The (112̄0) facet of Mn₂Fe₂Co (space group R3m, no. 160) (3.6 Å film) was studied in HISS (remark: doubtful), where its work function φ equals 3.4 eV. The (110) surface of CoSn4 (space group I41/acd) (6.5 Å film) was studied in r²SCAN (remark: doubtful), where its work function φ equals 4.5 eV. Experimentally, WTe2 (Pmn21) has a work function of 4.9 eV ((001) face, laser ARPES). A nanosheet of monoclinic 1T'-WTe₂ (3 layers) was studied in optPBE-vdW, where its work function φ equals 4.7 eV. Within PBEsol, the (110) facet of Fe₂Co₅Ni₂Si (space group P4/mmm, no. 123) (6.9 Å film) is found to have a work function φ of 4.8 eV. The (110) facet of Zr₂NbAg (space group P4/mmm, no. 123) (7.2 Å film) was studied in r2SCAN+D3(BJ), where its work function φ equals 4.1 eV. The (101̄0) facet of HfZr₂C₃ (space group P3̄m1, no. 164) (11.4 Å film) was studied in r2SCAN+rVV10+SOC, where its work function φ equals 3.6 eV. The (100) facet of Y₄InSe₃ (space group I4/mmm, no. 139) (14.5 Å film) was studied in r2SCAN+rVV10, where its work function φ equals 3.3 eV. Within r2SCAN+SOC, the (110) facet of Ti₂MoAu (space group Fm3̄m, no. 225) (8.9 Å film) is found to have a work function φ of 4.5 eV. A thin film exposing the (100) face of Ba₂TaAs₃ (about 13 Å thick (on the ordered crystal's own axes), with Bi for the outermost As) was studied in r²SCAN, where its work function φ equals 2.6 eV. Within HSE06, the (110) surface of FeIrCo4 (space group Pmmm) (4.1 Å film) (remark: not the ground state; doubtful) is found to have a work function φ of 4.8 eV. The (100) facet of LaZnNiGe₂ (space group I4̄m2, no. 119) (8.3 Å film) was studied in HSE06, where its work function φ equals 3.9 eV. The (100) facet of CuAsSe (space group Pnma, no. 62) (5.8 Å film) was studied in optB88-vdW, where its work function φ equals 4.5 eV. Within r²SCAN, the (100) facet of BaPd₂Ag₄ (space group I4/mmm, no. 139) (3.5 Å film) is found to have a work function φ of 4.6 eV. The (001) facet of Co₂Ag₂Cu (space group C2/m, no. 12) (5.5 Å film) was studied in HSE06 (remark: doubtful), where its work function φ equals 4.2 eV. Within vdW-DF-cx, the (100) facet of BaPdSn₃ (space group I4mm, no. 107) (4.9 Å film) is found to have a work function φ of 3.5 eV. Within r2SCAN+SOC, the (110) facet of NbIr₈ (space group I4/mmm, no. 139) (11.6 Å film) is found to have a work function φ of 5.3 eV. The (111) facet of L12 USn₃ (7.9 Å film) was studied in PBEsol (remark: not the ground state; doubtful), where its work function φ equals 4.0 eV. The (11-20) surface of Sc4Pt2AgZn (space group R-3m) (4.7 Å film) was studied in HSE06, where its work function φ equals 3.6 eV. The (101̄1) facet of HfNiSi (space group R3̄m, no. 166) (10.5 Å film) was studied in HSE12s, where its work function φ equals 4.0 eV. Within PBEsol, the (001) facet of SrPdIn (space group Pnma, no. 62) (16.9 Å film) is found to have a work function φ of 2.7 eV. The (100) facet of Ta₂Ge (space group Pnma, no. 62) (13.6 Å film) was studied in r²SCAN, where its work function φ equals 3.6 eV. Within LDA, the (001) facet of Sr₃MgIn (space group Cmcm, no. 63) (8.7 Å film) is found to have a work function φ of 2.1 eV. The (010) surface of Sc6Ge2PTe3 (space group C2/m) (11.8 Å film) was studied in HSE06, where its work function φ equals 3.9 eV. The (100) facet of LaScRhSi₂ (space group I4̄m2, no. 119) (6.2 Å film) was studied in r2SCAN+SOC, where its work function φ equals 3.6 eV.